Measurements on GaAlO3 (alloy, R-3c) find a band gap of 6.45 eV (film, XPS energy-loss onset). monoclinic GaAlO3 was studied in DFT-r2SCAN, where its theoretical band gap equals 3.99 eV.
AgZn2AlTe4 [I-42m] was studied in r²SCAN, at 300 K with vibrations, where its volume at 300 K with vibrations by r2SCAN equals 29.90 Å³ per atom.
sulvanite-type Cu3NbTe4(311) surface was studied in DFT-r2SCAN (remark: may be polar), where its surface energy equals 0.54 J/m².
Mo2O3 [R-3c] (temperature: 300, mass of: Mo, mass: 27.0) was studied in Boltzmann equation in the hybrid HSE06, with Mo's mass set to 27, where its mean width of the phonons, as a share of their frequency, at 300 K by the Boltzmann equation in HSE06, with one element's mass changed equals 0.26 %, its share of the lattice thermal conductivity that is tunnelling between modes at 300 K by the Boltzmann equation in HSE06, with one element's mass changed equals 0.43 %, its share of the heat-carrying phonons' scattering that is by four-phonon collisions at 300 K by the Boltzmann equation in HSE06, with one element's mass changed equals 1.3 % and its free path beyond which half of the heat is carried at 300 K by the Boltzmann equation in HSE06, with one element's mass changed equals 81.0 nm.
Within strained cells' levels (r²SCAN, without spin-orbit coupling), LaBiSe3 [Cmcm] is found to have a holes' deformation potential of 1.4 eV.
Within AMSET without the carriers' screening of phonons (r²SCAN's bands fitted to HSE06's, with spin-orbit coupling), Cu2InAlTe4 [I-4] is found to have a mobility of holes at 600 K by AMSET of 69 cm²/(V s), a peak power factor with holes at 600 K by AMSET of 24.0 μW/(cm K²), a Seebeck coefficient with 10¹⁹ holes per cm³ at 600 K by AMSET of 366 μV/K, a peak figure of merit with holes at 600 K for an assumed lattice of 0.83, a mobility of holes at 600 K by AMSET along the second-best axis of 66 cm²/(V s) and a rate at which polar phonons scatter holes in the pure crystal at 600 K of 45.3 per ps.
Measurements on Zr2Pd (I4/mmm) find a volume of 19.87 Å³/atom (diffraction). Within DFT-r2SCAN, C11b Zr2Pd is found to have a volume of 20.0 Å³ per atom.
Within r²SCAN+rVV10, SrSbSe2F [P4/nmm] is found to have a density of 5.38 g/cm³, an energy above competing phases of -2 meV/atom and a cohesive energy of 4.12 eV/atom.
NaGe2N3 [Cmc2_1] was studied in Boltzmann equation in r²SCAN, where its share of the lattice thermal conductivity that is tunnelling between modes at 300 K by the Boltzmann equation in r2SCAN equals 0.98 %, its ratio of the best direction's lattice thermal conductivity to the worst's at 300 K by the Boltzmann equation in r2SCAN equals 1.31, its lattice thermal conductivity in its worst direction at 300 K by the Boltzmann equation in r2SCAN equals 24.99 W/(m K), its mean width of the phonons, as a share of their frequency, at 300 K by the Boltzmann equation in r2SCAN equals 0.73 %, its mean lattice thermal conductivity at 300 K by the Boltzmann equation in r2SCAN equals 29.75 W/(m K) and its mean lattice thermal conductivity in r2SCAN at 300 K in grains of 20 nm equals 6.8 W/(m K).
Experiment gives ZnGa2S4 (phase not stated) a density of 3.8 g/cm³ (structure assignment uncertain). Within DFT-r2SCAN, ZnGa2S4 [P-42m] is found to have a density of 3.81 g/cm³, an energy above competing phases of 9 meV/atom and a cohesive energy of 3.59 eV/atom.
Zr6Pb2O [P4/mnc] was studied in DFT-r2SCAN, where its density equals 8.79 g/cm³, its energy above competing phases equals 124 meV/atom, its cohesive energy equals 5.51 eV/atom and its states at Fermi level equals 0.56 per eV per atom.
Ba2CdBi2 [Cmc2_1] was studied in r²SCAN+rVV10, where its formation energy equals -0.95 eV per atom.